DFT results

rock salt AgBr(110) in Fm-3m, 14.0 Å slab | LDA | ionization potential (IP): 5.76 eV; vs measured: AgBr (Fm-3m): ionisation energy = 6 eV (photoemission threshold)
SnMnLi₂Se₄ in I-4, Cr on the Mn site (Cr_Mn), 1-in-4 replacement | BEEF-vdW | total magnetic moment per cell: 1 μ_B | highest spin moment of any atom: 4.253 μ_B
W3Mo4 in I4/mmm, neutral W vacancy (next to 4 Mo and 4 W), 35-atom cell | SCAN+rVV10 | density of electronic states g(E) within roughly 0.4 eV on either side of the Fermi level: 0.533 states/eV per atom
TlNaO₂(101) in I4₁/amd, 4.3 Å slab | OFR2 | ionization potential (IP): 4.52 eV
Cu₂MgBa in P6₃/mmc, Ag on the Cu site (Ag_Cu), 1-in-16 replacement | PBEsol | density of electronic states g(E) within roughly 0.4 eV on either side of the Fermi level: 0.512 states/eV per atom
CsZnAs in C2/m, Si substituting for As, 1 in 12 | r2SCAN | lattice constant a: 14.65 angstrom | unit-cell parameter b: 4.171 angstrom | unit-cell parameter c: 6.758 angstrom | mean distance between the dopant and its 3 nearest neighbours: 2.430 angstrom | change in average atomic volume: 0.179 %
B2PSb in R3m, (11-20) surface, 3.5 Å film | r2SCAN | nearest-neighbor distance averaged over all atoms: 1.974 angstrom | separation of the film's two opposite outermost atomic planes: 2.540 angstrom | separation of the closest pair of atoms: 1.826 angstrom
Fe4Ni5 in I4/mmm | HSE06 | density of electronic states g(E) within roughly 0.2 eV on either side of the Fermi level: 0.384 states/eV per atom | DOS spin polarization near EF: -46.77 % | highest spin moment of any atom: 3.309 μ_B
β-Pu₂O₃ | PBEsol | mean atomic volume: 14.0 A^3/atom; vs measured: volume = 15.10 Å³/atom (diffraction)
Al₆Sc₂Y in P6/mmm | PET-OMat-S (machine-learned potential) | Hill shear modulus: 61.98 GPa | modulus of elasticity (Hill average): 147.1 GPa | elastic stiffness c11: 169.3 GPa | elastic stiffness c12: 47.00 GPa | elastic stiffness c13: 39.17 GPa | elastic stiffness c33: 124.0 GPa
rock-salt NbC in Fm-3m, Br substituting for C, 1 in 16 | SCAN (remark: doubtful: it includes the strain energy of another functional's geometry) | substitution energy: 3.26 eV
RuTaSr₂O₆ in Fm-3m | r2SCAN | lattice constant a: 7.978 angstrom
SnAg₂Ca(001) in Pmmn, 10.6 Å slab | r2SCAN | surface energy per unit area: 0.68 J/m2
Zn₂BeTe₃, (100) slab, ~8 Å thick ({110} of the parent cubic lattice) | TASK | calculated minimum direct band gap: 3.172 eV
Bi₂Sb₂STe₅ in P2/m | HSE06+D3 | lattice constant a: 7.358 angstrom | unit-cell parameter b: 4.253 angstrom | unit-cell parameter c: 10.47 angstrom | crystal density: 6.940 g/cc | nearest-neighbor distance averaged over all atoms: 2.996 angstrom | β (conventional cell): 103.6 deg
HfMoGe in Pnma, (100) surface, 10.4 Å film | PBEsol | density of electronic states g(E) within roughly 0.2 eV on either side of the Fermi level: 0.595 states/eV per atom
GaSe, 2D slab | r2SCAN | electron affinity (EA): 3.47 eV
Hf₃C₂Sn in P6₃/mmc, neutral vacant C site (Vac_C), 36-atom simulation cell | r2SCAN+SOC | density of electronic states g(E) within roughly 0.4 eV on either side of the Fermi level: 0.317 states/eV per atom
NiHfGe₂(100) in P4/nmm, 7.6 Å slab | HSE06 (remark: doubtful: it includes the strain energy of another functional's geometry) | surface energy per unit area: 1.71 J/m2
AlV₈Nb₃ in P3m1, Ti on the vanadium site (Ti_V) (site 2 of 4), 1-in-24 replacement | HSE12s | density of electronic states g(E) within roughly 0.4 eV on either side of the Fermi level: 0.890 states/eV per atom
Ga3AlP4 in P-1, neutral Al-on-P antisite (site 1 of 4), 32-atom cell | HSE06 | calculated electronic gap between occupied and empty levels: 0.000 eV
BiGa₄Au₃Sr₂ in P-4m2, neutral vacant Au site (Vac_Au) (8-fold site), 30-atom simulation cell | HSE12s | density of electronic states g(E) within roughly 0.4 eV on either side of the Fermi level: 0.313 states/eV per atom
CsCl-type AgY, neutral Y-on-Ag antisite (Y_Ag), supercell size: 32 atoms, chemical potential limit: Ag-rich | vdW-DF-cx (remark: doubtful: it includes the strain energy of another functional's geometry) | energy of formation: 2.40 eV
InPd₄Y₅ in P4/mmm | r2SCAN+SOC | calculated band gap Eg: 0.00 eV
IrSF in P3m1 | rVV10 | elastic stiffness c13: 32.46 GPa | elastic stiffness c33: 49.84 GPa | elastic stiffness c44: 20.08 GPa | Poisson's ratio (Hill): 0.263
NiCo₃ in Pmmn | PBEsol | longitudinal acoustic velocity (polycrystalline average): 6.604 km s⁻¹ | transverse wave speed cT in a polycrystalline solid: 3.643 km s⁻¹ | Debye temperature from elastic constants: 554.1 K
Al₃RhHf₂ in R-3m, neutral Rh-on-Hf antisite (Rh_Hf), pure-element reservoirs, 24-atom supercell | r2SCAN | energy of formation: -0.16 eV
Fe₃GeTe₂ in P6₃/mmc, neutral Te self-interstitial (Teᵢ), 36-atom simulation cell | r2SCAN+D3(BJ) | largest host-atom relaxation distance: 0.650 angstrom
MoW₄Nb₅(110) in P4/mmm, 9.1 Å slab | PBEsol | surface energy per unit area: 2.93 J/m2
TaZr₅Sb₂ in C2/c, neutral vacant Ta site (Vac_Ta), pure-element reservoirs, 32-atom supercell | r2SCAN | energy of formation: 2.62 eV
Cu2ZnGeTe4 in I-42m, Sn substituting for Zn, 1 in 4 | r2SCAN | lattice constant a: 6.102 angstrom | unit-cell parameter c: 12.04 angstrom | mean distance between the dopant and its 4 nearest neighbours: 2.931 angstrom | change in average atomic volume: 2.923 %
Hg₅BeTe₆(010) in Cm, 13.5 Å slab | HSE06 | calculated band gap Eg: 1.23 eV